- aluminum arsenide (AlAs), (110) film, ca. 14 Å thick: revTPSS ionization energy 5.4 eV
- MgO (F-43m), (110) surface, 16.3 Å film: MS2 ionization energy 5.6 eV; vs measured: MgO (Fm-3m): ionisation energy = 6.7 eV (MIES)
- silicon (Si), (110) surface plane, H-terminated 3.8 Å slab: HSE06@PBE ionization energy 5.5 eV
- Al4TeSeS2, sheet: DFT-PBE (remark: doubtful) ionization energy 5.4 eV
- 3R-molybdenum disulfide (R3m, No. 160), sheet, 1L nanosheet: HSE06@PBE ionization energy 6.0 eV; vs measured: MoS2 (2H monolayer, P63/mmc): ionisation energy = 6.02 eV (monolayer, UPS)
- ordered MoSe0.5S1.5, sheet: PBE+rVV10L ionization energy 5.7 eV
- boron nitride (BN) (Fmm2, No. 42), sheet, 2 layers thick: rSCAN ionization energy 6.0 eV
- ordered Sn0.25Si0.75 (Fmm2, No. 42), (010) surface plane, H-terminated 9.6 Å slab: rSCAN ionization energy 4.7 eV
- Ti2PBr (P-6m2, No. 187), (11-20) surface plane, 5.0 Å thick: DFT-PBE ionization energy 4.2 eV
- HfSSe (P3m1), sheet, 3 layers: HSE06@PBE ionization energy 6.1 eV
- MgZn3S3Se (Cm, No. 8), (010) surface plane, 9.7 Å thick: DFT-PBEsol ionization energy 6.1 eV
- ordered Sn0.5Si0.5O2 (P-42_1m, No. 113), (100) surface plane, 4.5 Å thick: HSE06@PBE ionization energy 9.3 eV
- cadmium telluride (CdTe), (110) film, approximately 9 Å thick, with S on the outermost Te sites: DFT (r2SCAN) ionization energy 5.7 eV
- Al4P2AsSb (R3m, No. 160), (11-20) surface plane, 6.1 Å thick: revTPSS ionization energy 5.2 eV
- Ge2Sc2SeTe4 (Cm, No. 8), (010) surface plane, 5.8 Å thick: DFT (r2SCAN) ionization energy 5.3 eV
- SnSi2Ge3 (Pmn2_1, No. 31), (100) surface plane, H-terminated 6.1 Å slab: DFT-PBEsol ionization energy 4.7 eV